[PET-OMat-S (machine-learned potential)] GeIn2Te4 [#166], 2D form, 1 layer (remark: doubtful: it includes the strain energy of another functional's geometry): enthalpy of formation = -0.20 eV atom⁻¹
[GGA-PBEsol] tin lead germanide Sn2Pb3Ge5 [#5]: enthalpy of formation = 0.19 eV atom⁻¹
[GGA-PBE] ordered In0.5Al0.5P0.5Sb0.5 [#156]: enthalpy of formation = -0.17 eV atom⁻¹
[PET-MAD-S 1.6 (machine-learned potential)] bismuth selenide Bi2Se3 [#62]: enthalpy of formation = -0.42 eV atom⁻¹ [observed: Bi2Se3 (R-3m): formation enthalpy -0.291 eV/atom (298 K, high-temperature calorimetry)]
[GGA-PBEsol] hafnium niobium carbide Hf3Nb5C8 [#38] (remark: doubtful: it includes the strain energy of another functional's geometry): enthalpy of formation = -0.78 eV atom⁻¹
[GGA-PBEsol] La2AgCuSi2 [P-6m2]: enthalpy of formation = -0.57 eV atom⁻¹
[PET-OMat-S (machine-learned potential)] YbTlSSe [#160] (remark: doubtful: it relaxed to a cell whose proportions differ from the given one's by over 8%): enthalpy of formation = -1.44 eV atom⁻¹
[r²SCAN+rVV10] Sn3S2Se4 [Cm] (remark: doubtful: it includes the strain energy of another functional's geometry): enthalpy of formation = -0.48 eV atom⁻¹
[SevenNet-l3i5 (machine-learned potential)] Au2Ag3Pd3In2 [Pm]: enthalpy of formation = -0.09 eV atom⁻¹
[PET-OMAD-S (machine-learned potential)] TaW2Mo2C5 [P3m1]: enthalpy of formation = -0.26 eV atom⁻¹
[PET-OMat-S (machine-learned potential)] Nb4Zn2AgAl6Si3 [#25]: enthalpy of formation = -0.27 eV atom⁻¹
[GGA-PBEsol] HfSnWGeO8 [#44]: enthalpy of formation = -2.13 eV atom⁻¹
[DFT-LDA] Ti3SiC4 [#215] (remark: doubtful: it includes the strain energy of another functional's geometry): enthalpy of formation = -0.05 eV atom⁻¹
[r²SCAN+D3(BJ)] ordered Si2.5Ge0.5N4 [#82] (remark: doubtful: it includes the strain energy of another functional's geometry): enthalpy of formation = -1.06 eV atom⁻¹
[PBE+D3(BJ)] rhenium tungsten sulfide ReWS4 [#6]: enthalpy of formation = -0.66 eV atom⁻¹
[GGA-PBE] barium silicide BaSi2 [#191] (remark: doubtful: it includes the strain energy of another functional's geometry): enthalpy of formation = -0.40 eV atom⁻¹ [observed: BaSi2 (Pnma): formation enthalpy -140 kJ/mol, or -0.484 eV/atom (powder, Knudsen effusion vapour pressures)]
[GGA-PBE] Hf2P2S [#164]: enthalpy of formation = -0.82 eV atom⁻¹
[RPBE] Ba2Pb2Zr3NbO12 [#107] (remark: doubtful: it includes the strain energy of another functional's geometry): enthalpy of formation = -2.64 eV atom⁻¹
[PBE+D3(BJ)] Bi2BrI5 [Cm], sheet, 1 layer: enthalpy of formation = -0.75 eV atom⁻¹
[GGA-PBEsol] ordered YScAl0.5In0.5N3 [#10]: enthalpy of formation = -1.37 eV atom⁻¹
[GGA-PBE] ordered W0.75Mo0.25O3 [#123] (remark: doubtful: it includes the strain energy of another functional's geometry): enthalpy of formation = -2.15 eV atom⁻¹
[PBE+D3] intermetallic InSn3 [#225] (remark: doubtful: the k-mesh, or the interpolation on it, may be too coarse): enthalpy of formation = 0.08 eV atom⁻¹
[r²SCAN] SnSiO4 [Pmn21] (remark: doubtful: it includes the strain energy of another functional's geometry): enthalpy of formation = -2.26 eV atom⁻¹
[MACE-MPA-0 (machine-learned potential)] Ni6As2P [#174]: enthalpy of formation = -0.31 eV atom⁻¹
[GGA-PBEsol] Ta6C2N [P312]: enthalpy of formation = -0.78 eV atom⁻¹
[GGA-PBE] In2Ga4ScAlO12 [P1] (remark: doubtful: it includes the strain energy of another functional's geometry): enthalpy of formation = -2.02 eV atom⁻¹
[DFT-LDA] molybdenum rhenium sulfide MoReS4 [#51], 2D form, 1 layer (remark: doubtful: it includes the strain energy of another functional's geometry): enthalpy of formation = -0.74 eV atom⁻¹
[GGA-PBEsol] ordered ZnHf0.25Zr0.75O3 [#146]: enthalpy of formation = -2.66 eV atom⁻¹
[MACE-MPA-0 (machine-learned potential)] intermetallic EuLu3Hg2Cd2 [#115]: enthalpy of formation = -0.38 eV atom⁻¹
[GGA-PBEsol] ordered BaSi1.75Ge0.25 [#5]: enthalpy of formation = -0.40 eV atom⁻¹
[GGA-PBEsol] alpha-ZnP2 [P43212]: enthalpy of formation = -0.24 eV atom⁻¹ [observed: formation enthalpy -101.7 kJ/mol, or -0.3513 eV/atom (tetragonal, 298 K)]
[r²SCAN] SbAsO4 [#11] (remark: doubtful: it includes the strain energy of another functional's geometry): enthalpy of formation = -1.40 eV atom⁻¹